DFT results

K2LiAl3F12 [R-3m] was studied in r²SCAN, where its volume per atom equals 13 A^3/atom.
Cs2LiTlBr5 [Cmc21] was studied in r2SCAN+rVV10, where its Bader partial charge averaged over Cs sites equals 0.84 e, its Bader partial charge averaged over Li sites equals 0.92 e, its Bader partial charge averaged over Tl sites equals 0.85 e and its Bader partial charge averaged over Br sites equals -0.69 e.
Within r2SCAN+rVV10, C9H6Br3N [P-1] is found to have a volume per atom of 13 A^3/atom. In the lab, it shows a volume of 13.09 Å³/atom (120 K, diffraction).
Within r²SCAN, LaAuPb [P63/mmc] is found to have a number of electrons in occupied 5d states per La atom of 1.9, a lanthanum 5d band centre (filled states only, Fermi level at zero) of -2.46 eV, a number of electrons in occupied 4f states per La atom of 0.2, a lanthanum 4f band centre (filled states only, Fermi level at zero) of -1.65 eV, a number of electrons in occupied 5d states per Au atom of 9.6 and a gold 5d band centre (filled states only, Fermi level at zero) of -4.89 eV.
Within GW (G0W0@r2SCAN), SrCaO2 [I41/amd] is found to have a calculated energy gap of 6.0 eV.
ZrFe4In [F-43m] was studied in r²SCAN, where its wavelength of the dip in R(λ) equals 740 nm and its reflectance at the dip equals 52 %.
CsYGe2Cl8 [P-1] was studied in r2SCAN+rVV10, where its formation energy equals -1.8 eV/atom.
tetragonal boropollucite CsSi2BO6 was studied in r²SCAN, where its convex hull distance ΔE_hull equals 0.0 meV per atom, its cohesion energy equals 6.18 eV/atom and its density equals 3.56 g/cm^3.
LaRuAs2 [I4/mmm] was studied in r²SCAN, where its imaginary part of the dielectric constant due to interband transitions at 3 eV equals 8.9 and its imaginary part of the dielectric constant due to interband transitions at 5 eV equals 9.6.
Within r2SCAN+U, YNiO3 (yttrium nickelate) [R-3c] is found to have an Y 4d contribution to N(EF) in states per eV per Y atom of 0.011, a Ni 3d contribution to N(EF) in states per eV per Ni atom of 0.17 and an O 2p contribution to N(EF) in states per eV per O atom of 0.12.
NbRh2 [Pnma] was studied in r²SCAN, where its Bader partial charge averaged over Nb sites equals 1.40 e and its Bader partial charge averaged over Rh sites equals -0.70 e.
Sr2Pt2Bi3 [C2/m] was studied in r2SCAN+rVV10, where its Bader partial charge averaged over Sr sites equals 1.37 e, its Bader partial charge averaged over Pt sites equals -1.24 e and its Bader partial charge averaged over Bi sites equals -0.09 e.
BaCaCu2As2 [P-3m1] was studied in r²SCAN, where its small-sphere absorption in water over the 400–700 nm range equals 11 μm²/μm³ and its small-sphere absorption in water over the 700–1350 nm range equals 1.3 μm²/μm³.
Bi2MgHfO6 [R3] was studied in HSE06, where its calculated energy gap equals 4.3 eV.
C15H11NS [Cmc21] was studied in r2SCAN+rVV10 shifted to the HSE06 gap, where its absorption threshold for vertical transitions at α = 1 μm⁻¹ equals 3.61 eV, its calculated absorption edge offset above Eg equals 0.33 eV, its absorption threshold for vertical transitions at α = 10 μm⁻¹ equals 3.69 eV, its linear absorption coefficient (direct transitions, 589 nm) equals 0.00 per μm and its ideal solar cell efficiency η (thickness L = 0.5 μm, direct absorption) equals 0.9 %.
Within HSE06, PbCd(BO3)2 [R-3] is found to have a calculated minimum direct band gap of 3.38 eV, a calculated band gap with SOC of 2.83 eV and a calculated smallest direct gap including spin–orbit coupling (SOC) of 3.38 eV.
CaAuZn2Ga [Imm2] was studied in r²SCAN, where its DOS(EF) equals 0.43 per eV per atom.
Sc3IrGaAl2Ge2 [Amm2] was studied in r²SCAN, where its real permittivity ε′ at 633 nm equals 14 and its Im(ε) at 633 nm equals 19.
Within r²SCAN, ScZr2Ag6 [R-3m] is found to have a plasma frequency of 3.85 eV, an rms electron group velocity at EF of 3.75 ×10⁵ m/s, a λ × ρ0 of 14.2 ×10⁻¹⁶ Ω m², an ωp,min of 3.83 eV, a maximum Drude plasma frequency of 3.86 eV and a ρ0λ along the best axis of 13.6 ×10⁻¹⁶ Ω m².
RbLi4Cu3Cl12 [Im-3] was studied in r²SCAN, where its formation energy equals -1.4 eV/atom.
Within r²SCAN, Ca(SCN)2 [C2/c] is found to have a magnitude of e²qQ/h at the S site of 35.0 MHz and a frequency of the uppermost S NQR line of 17.5 MHz.
Within r2SCAN+rVV10 shifted to the HSE06 gap, C12H16N6O2 [C2/c] is found to have an absorption threshold for vertical transitions at α = 1 μm⁻¹ of 3.96 eV, a calculated absorption edge offset above Eg of 0.03 eV, an absorption threshold for vertical transitions at α = 10 μm⁻¹ of 4.04 eV, a linear absorption coefficient (direct transitions, 589 nm) of 0.00 per μm and an ideal solar cell efficiency η (thickness L = 0.5 μm, direct absorption) of 0.0 %.
Within HSE06, TlCaTmBr6 [P-31c] (remark: 4f levels left out) is found to have a calculated minimum direct band gap of 4.90 eV, a calculated band gap with SOC of 4.41 eV and a calculated smallest direct gap including spin–orbit coupling (SOC) of 4.49 eV.
Within r2SCAN+rVV10, C5H12ClNO [P21/c] is found to have a zz component of the O electric-field-gradient tensor in its principal axis system of -16.6 ×10²¹ V/m², an EFG asymmetry (O) of 0.86, a magnitude of e²qQ/h at the O site of 10.3 MHz, a frequency of the uppermost O NQR line of 2.79 MHz, a zz component of the N electric-field-gradient tensor in its principal axis system of 1.85 ×10²¹ V/m² and an EFG asymmetry (N) of 0.33.